First-principles data

formula  symmetry  case  method  result  measured
Zr8Rh2FeNi  P422  1 + 1 superlattice  DFT-HSE06  computed band gap 0.00 eV  -
rock-salt CdS  Fm-3m  -  WC  average volume per atom 19.8 Å³ per atom  CdS (F-43m): volume = 24.81 Å³/atom (diffraction)